Calculations on PbCdBr2I2 (C2/m) with PET-MAD-S 1.6+D3(BJ) (machine-learned potential) yield a bulk modulus of 15 GPa.
With DFT-PBEsol, we obtain for LaCu2InGe (P4/nmm) a bulk modulus of 96 GPa.
Calculations on tetragonal CdHgGeSiP$_{4}$ (I$\bar{4}$, no. 82) with MACE-MPA-0+D3(BJ) (machine-learned potential) yield a bulk modulus of 83 GPa.
With PET-MAD-S 1.6 (machine-learned potential), we obtain for rhombohedral Cd$_{3}$HgZnS$_{5}$ (R3m, no. 160) a bulk modulus of 60 GPa.
Calculations on AuRb₄KO₂Te (P4/mmm) with DFT-PBEsol yield a bulk modulus of 22 GPa.
Calculations on orthorhombic Lu$_{2}$AuCu (Pmc2$_{1}$, no. 26) with PET-OMat-S (machine-learned potential) yield a bulk modulus of 87 GPa.
Calculations on tetragonal HfMoSb (I4/mmm, no. 139) with hybrid DFT (HSE06) yield a bulk modulus of 110 GPa.
Calculations on monoclinic Sr$_{2}$Ca$_{2}$SnPb$_{3}$Te$_{8}$ (C2/m, no. 12) with PET-OMAD-S (machine-learned potential) yield a bulk modulus of 39 GPa.
With PET-OMat-S (machine-learned potential), we obtain for tetragonal Ta$_{4}$Pt$_{5}$Zn (P4/mmm, no. 123) a bulk modulus of 216 GPa.
With PET-MAD-S 1.6 (machine-learned potential), we obtain for orthorhombic LaPd$_{3}$Ge (Imma, no. 74) a bulk modulus of 108 GPa.
With MACE-MPA-0 (machine-learned potential), we obtain for tetragonal Y$_{5}$Ag (P4/mmm, no. 123) a bulk modulus of 44 GPa.
With PET-MAD-S 1.6 (machine-learned potential), we obtain for monoclinic Rb$_{2}$WClI$_{3}$Br$_{2}$ (Cm, no. 8) a bulk modulus of 12 GPa.
With PET-OMat-S (machine-learned potential), we obtain for Eu4Zn7CuGa8 (I-42m) (remark: not the ground state) a bulk modulus of 56 GPa.
With DFT-PBEsol, we obtain for monoclinic SrSiAs$_{2}$O$_{8}$ (C2/m, no. 12) a bulk modulus of 75 GPa.
With DFT (r2SCAN), we obtain for hexagonal ZrTaW$_{4}$ (P6$_{3}$mc, no. 186) a bulk modulus of 244 GPa.
Calculations on tetragonal Mg$_{2}$Sc$_{3}$Hf (P4/mmm, no. 123) with DFT (r2SCAN) yield a bulk modulus of 58 GPa.
Calculations on Cs5H4Br (C2/m) with DFT-PBEsol yield a bulk modulus of 9 GPa.
With DFT-PBEsol, we obtain for cubic Ba$_{3}$Pt$_{4}$Sn$_{4}$ (I$\bar{4}$3m, no. 217) a bulk modulus of 76 GPa.
Calculations on trigonal Fe$_{3}$Co$_{2}$Ni (P3m1, no. 156) with MEAM (force field) (remark: not the ground state) yield a bulk modulus of 197 GPa.
With PET-OMat-S (machine-learned potential), we obtain for cubic Sc$_{2}$Ni$_{6}$B (Fm$\bar{3}$m, no. 225) (remark: doubtful: the cell is unstable against strain in DFT) a bulk modulus of 162 GPa.
Calculations on monoclinic Sc$_{6}$SiS$_{5}$ (C2/m, no. 12) with DFT-PBEsol yield a bulk modulus of 102 GPa.
With DFT (r2SCAN), we obtain for MgFe4Rh5 (P4/mmm) a bulk modulus of 188 GPa.
Calculations on orthorhombic Sr$_{2}$Ni$_{3}$ (Cmce, no. 64) with DFT-PBEsol yield a bulk modulus of 63 GPa.
Calculations on orthorhombic Ti$_{4}$Au$_{4}$Al$_{3}$In (Imm2, no. 44) with SevenNet-0 (machine-learned potential) yield a bulk modulus of 139 GPa.
Calculations on monoclinic Ga$_{6}$P$_{5}$As (C2, no. 5) with hybrid DFT (HSE06) yield a bulk modulus of 85 GPa.
Calculations on Zr4FeGa (P4/mcc) with DFT-PBEsol yield a bulk modulus of 113 GPa.
With PET-OMat-S (machine-learned potential), we obtain for rhombohedral Ta$_{3}$Ti$_{2}$C$_{5}$ (R$\bar{3}$m, no. 166) a bulk modulus of 287 GPa.
Calculations on tetragonal LaFeCoB$_{2}$ (I$\bar{4}$m2, no. 119) with DFT-PBEsol (remark: doubtful: it relaxed to a cell whose proportions differ from the given one's by over 8%) yield a bulk modulus of 142 GPa.
Calculations on orthorhombic ZrTiGe (Ima2, no. 46) with MACE-MPA-0 (machine-learned potential) yield a bulk modulus of 112 GPa.
Calculations on Y2VAsO8 (I-4) with DFT-PBEsol yield a bulk modulus of 156 GPa.
Calculations on tetragonal FeCoNi (P4/mmm, no. 123) with MEAM (force field) yield a bulk modulus of 196 GPa. Experiment gives FeCoNi (alloy, Fm-3m) a bulk modulus of 177 GPa (from single-crystal sound velocities).
With SevenNet-0 (machine-learned potential), we obtain for monoclinic KFeCl$_{3}$ (C2/m, no. 12) a bulk modulus of 11 GPa.